| crystal | space group | system | experimental value | method | bulk modulus K [GPa] |
|---|---|---|---|---|---|
| AlB2-type ScB$_2$ | P6/mmm | at 10 GPa | ScB2 (P6/mmm): bulk modulus = 196 GPa (powder, high-pressure X-ray diffraction) | PET-OMAD-S (machine-learned potential) | 210 |
| intermetallic Mg$_3$Bi$_2$ | P$\bar{3}$m1 | in the Mg$_3$Sb$_2$ lattice | unstrained Mg3Bi2 (trigonal CaAl2Si2-type, P-3m1): bulk modulus = 37 GPa (300 K, equation of state fit to powder XRD) | PET-OMAD-S (machine-learned potential) | 53 |